Calculated properties

1. CoIrMo2 (space group P4/mmm): MACE-MPA-0 (machine-learned potential) cell volume per atom 14.0 Å³/atom
2. FeNiLi2 (space group P4mm): optPBE-vdW cell volume per atom 13.4 Å³/atom
3. TaIrGe (space group F-43m): r2SCAN+SOC cell volume per atom 17.8 Å³/atom
4. PbMg2Se2Te (space group Cmc2_1): r2SCAN cell volume per atom 31.6 Å³/atom
5. In5Ru4Fe (space group P4/mmm), pressurized to 2.5 GPa: MACE-MPA-0 (machine-learned potential) cell volume per atom 16.6 Å³/atom
6. TaZrMg2N4 (space group Imma), Imma ordering, 46% unlike pairs: PBEsol cell volume per atom 10.8 Å³/atom
7. PtCa2O4 (space group Cmmm), pressurized to 6 GPa: MACE-MPA-0 (machine-learned potential) cell volume per atom 13.8 Å³/atom
8. CdUBa2O6 (space group Fm-3m): CAM-B3LYP cell volume per atom 16.3 Å³/atom
9. InBa2O4 (space group I4/mmm): SCAN+rVV10 cell volume per atom 16.7 Å³/atom
10. Cu2Ni9Fe (space group P4/mmm), -2.4% axial strain in the [001] direction: PET-OMat-S (machine-learned potential) cell volume per atom 10.9 Å³/atom
11. In3S4 (space group Cmmm), -1% axial strain in the [010] direction: BEEF-vdW cell volume per atom 23.7 Å³/atom [experimental value: unstrained In3S4 (Fd-3m): volume 22.02 Å³/atom (diffraction)]
12. TiSnCl6 (space group Fm-3m): optB86b-vdW cell volume per atom 33.6 Å³/atom
13. Sc2Rh4CdAl (space group P4/mmm): rev-vdW-DF2 cell volume per atom 15.7 Å³/atom
14. MoZrCN (space group R3m), pressurized to 12 GPa: r2SCAN cell volume per atom 10.9 Å³/atom
15. W3NbSe8 (space group Imm2): rev-vdW-DF2 cell volume per atom 20.9 Å³/atom
16. C5H8S3 (space group C2/c): r2SCAN+rVV10 cell volume per atom 11.6 Å³/atom
17. CrVB2 (space group C2/m): r2SCAN cell volume per atom 8.6 Å³/atom
18. B3 beryllium telluride: r2SCAN cell volume per atom 22.6 Å³/atom
19. lanthanum yttrium oxide (space group R-3), pressurized to 3 GPa: HSE06 cell volume per atom 15.6 Å³/atom
20. TaCsAs2O8 (space group C2/m), biaxially strained by -1% in the (010) plane: PET-MAD-S 1.6 (machine-learned potential) cell volume per atom 17.7 Å³/atom
21. selenium dioxide (space group Pmc2_1), biaxially strained by +1.5% in the (100) plane: MACE-MPA-0+D3(BJ) (machine-learned potential) cell volume per atom 15.2 Å³/atom [experimental value: unstrained SeO2 (P42/mbc): volume 14.75 Å³/atom (286 K, diffraction)]
22. BaTeCl (space group C2/m): HSE06 cell volume per atom 34.9 Å³/atom
23. MnScSb2 (space group P-3m1): HSE06 cell volume per atom 24.2 Å³/atom
24. SnSO3 (space group P2_1/m): PBEsol cell volume per atom 14.7 Å³/atom